{"formula": "anosovite-type tritantalum pentanitride", "measured": "a = 3.886, b = 10.212, c = 10.262 Å (diffraction, on the paper's own axes)", "xc": "DFT-PBEsol", "lattice parameter a [Å]": 3.878, "unit cell dimension b [Å]": 10.215, "c lattice constant [Å]": 10.237}
{"formula": "Be2BO4H", "sg": "Pbca, orthorhombic", "measured": "a = 4.434, b = 9.754, c = 12.231 Å (diffraction, on the paper's own axes)", "xc": "r2SCAN+D4", "lattice parameter a [Å]": 4.418, "unit cell dimension b [Å]": 9.697, "c lattice constant [Å]": 12.067}
{"formula": "CoZr2", "sg": "I4/mcm, tetragonal", "measured": "a = 6.366, c = 5.477 Å (tetragonal, X-ray diffraction)", "xc": "DFT-PBEsol", "lattice parameter a [Å]": 6.260, "c lattice constant [Å]": 5.402}
{"formula": "L21 AlHfPd2", "measured": "a = 6.373 Å (polycrystal, powder X-ray diffraction)", "xc": "r2SCAN+rVV10", "lattice parameter a [Å]": 6.366}
{"formula": "SbF3 (Swarts reagent)", "sg": "Ama2, orthorhombic", "measured": "a = 7.26, b = 7.46, c = 4.95 Å (diffraction, on the paper's own axes)", "xc": "revPBE", "lattice parameter a [Å]": 7.266, "unit cell dimension b [Å]": 8.875, "c lattice constant [Å]": 5.647}
{"formula": "SnSr2S3F2", "sg": "Pnma, orthorhombic", "measured": "a = 5.936, b = 18.842, c = 5.949 Å (diffraction, on the paper's own axes)", "xc": "AM05", "lattice parameter a [Å]": 5.932, "unit cell dimension b [Å]": 18.893, "c lattice constant [Å]": 5.944}
{"formula": "yellow-phase caesium tin iodide", "measured": "a = 10.35, b = 4.763, c = 17.684 Å (300 K, X-ray diffraction, on the paper's own axes)", "xc": "hybrid DFT (HSE06)", "lattice parameter a [Å]": 10.777, "unit cell dimension b [Å]": 4.788, "c lattice constant [Å]": 17.950}
{"formula": "tetragonal scheelite bismuth vanadium tetraoxide", "measured": "a = 5.147, c = 11.722 Å (tetragonal scheelite type)", "xc": "revPBE+D3", "lattice parameter a [Å]": 5.134, "c lattice constant [Å]": 11.681}
{"formula": "TiAg2Cs2S4", "sg": "P42/mcm, tetragonal", "measured": "a = 6.024, c = 13.566 Å (153 K, diffraction)", "xc": "r2SCAN+D4", "lattice parameter a [Å]": 6.026, "c lattice constant [Å]": 13.704}
{"formula": "BaY2CuO5 (Y-211)", "sg": "Pnma, orthorhombic", "measured": "a = 12.188, b = 5.662, c = 7.132 Å (diffraction, on the paper's own axes)", "xc": "revPBE", "lattice parameter a [Å]": 12.311, "unit cell dimension b [Å]": 5.733, "c lattice constant [Å]": 7.319}
{"formula": "hexagonal close-packed elemental ruthenium", "measured": "a = 2.705, c = 4.281 Å (hcp (A3), 293 K)", "xc": "RPBE", "lattice parameter a [Å]": 2.735, "c lattice constant [Å]": 4.311}
{"formula": "V5Ge3", "sg": "I4/mcm", "measured": "a = 9.55, c = 4.83 Å (W5Si3 type)", "xc": "optB88-vdW", "lattice parameter a [Å]": 9.564, "c lattice constant [Å]": 4.832}
{"formula": "δ-dinickel silicide", "measured": "a = 4.99, b = 3.72, c = 7.06 Å (diffraction, on the paper's own axes)", "xc": "rev-vdW-DF2", "lattice parameter a [Å]": 5.004, "unit cell dimension b [Å]": 3.720, "c lattice constant [Å]": 7.036}
{"formula": "vacancy-ordered layered perovskite caesium bismuth bromide", "measured": "a = 7.967, c = 9.842 Å (layered vacancy-ordered perovskite, 300 K, powder XRD)", "xc": "DFT (r2SCAN)", "lattice parameter a [Å]": 8.039, "c lattice constant [Å]": 9.939}
{"formula": "IrGe", "sg": "Pnma", "measured": "a = 5.605, b = 3.484, c = 6.296 Å (orthorhombic MnP-type, Pnma setting, single crystal X-ray diffraction, on the paper's own axes)", "xc": "DFT (r2SCAN)", "lattice parameter a [Å]": 5.569, "unit cell dimension b [Å]": 3.577, "c lattice constant [Å]": 6.278}
{"formula": "L12 scandium trialuminide", "measured": "a = 4.104 Å (cubic)", "xc": "r2SCAN+D3", "lattice parameter a [Å]": 4.061}
{"formula": "half-Heusler CdLiP", "measured": "a = 6.087 Å (experimental value quoted from Pearson's Handbook)", "xc": "rev-vdW-DF2", "lattice parameter a [Å]": 6.091}
{"formula": "rock-salt LaN", "sg": "Fm-3m", "measured": "a = 5.3 Å (NaCl type)", "xc": "optB86b-vdW", "lattice parameter a [Å]": 5.278}
{"formula": "delta-caesium lead triiodide", "measured": "a = 10.455, b = 4.801, c = 17.773 Å (powder X-ray diffraction, on the paper's own axes)", "xc": "DFT-PBEsol", "lattice parameter a [Å]": 10.410, "unit cell dimension b [Å]": 4.758, "c lattice constant [Å]": 17.652}
{"formula": "Ag2Gd", "sg": "I4/mmm, tetragonal", "measured": "a = 3.743, c = 9.352 Å (diffraction)", "xc": "r2SCAN+rVV10", "lattice parameter a [Å]": 3.717, "c lattice constant [Å]": 9.263}
{"formula": "SnFeRh2", "sg": "I4/mmm, tetragonal", "measured": "a = 4.15, c = 6.91 Å", "xc": "vdW-DF2", "lattice parameter a [Å]": 4.272, "c lattice constant [Å]": 7.266}
{"formula": "β-pyrochlore Os2CsO6", "measured": "a = 10.149 Å (β-pyrochlore)", "xc": "SCAN", "lattice parameter a [Å]": 10.123}
{"formula": "Ag5CsTe3", "sg": "P42/mnm, tetragonal", "measured": "a = 14.67, c = 4.6 Å", "xc": "PBE0", "lattice parameter a [Å]": 14.874, "c lattice constant [Å]": 4.639}
{"formula": "RbCuZrS3", "sg": "Cmcm", "measured": "a = 3.76 Å (single crystal, 293 K, single-crystal X-ray diffraction, on the paper's own axes)", "xc": "optB88-vdW", "lattice parameter a [Å]": 3.772, "unit cell dimension b [Å]": 14.571, "c lattice constant [Å]": 9.836}